With r2SCAN meta-GGA, we obtain for Zn2BaP2 (I4/mmm) a Tr(ε∞)/3 of 10.66.
With r2SCAN+rVV10 and r2SCAN, we obtain for Bi2Te3 (R3m) a Tr(ε∞)/3 of 18.95. In the lab, Bi2Te3 (R-3m) shows an electronic permittivity of 85 (single crystal, in the basal plane, infrared optics).
Calculations on Hf2Sb2S7 (Imm2) with r2SCAN+rVV10 and r2SCAN yield a Tr(ε∞)/3 of 8.36.
With r2SCAN meta-GGA, we obtain for Zn2AsPO7 (Cm) a Tr(ε∞)/3 of 3.23.